Computed values

Compound  Symmetry  Case  Method  Volume [Å³/atom]  experiment
Ru<sub>5</sub>Si<sub>3</sub>  Cmmm, orthorhombic  -  PET-OMat-S (machine-learned potential)  13.2  -
rock-salt tin monosulfide  Fm-3m, cubic  pressure: 1.5 GPa  LDA  22.5  SnS (Fm-3m) at ambient pressure: volume 24.39 Å³/atom (diffraction)